DFT (r2SCAN) run on SrVO2(PO4) in C2 finished: atomic volume = 13 Å³/atom; vs measured: SrVO2(PO4) (P21/c): volume = 12.65 Å³/atom (diffraction)
r2SCAN+rVV10 run on LuCI in C2/m finished: optical transmission window width above the lowest-energy plasmon = 0.74 eV, energy width of the hyperbolic regime = 1.83 eV, C* (CIE L*C*h) = 21, L* value = 55, redness (a*) = 17, CIELAB b* = 12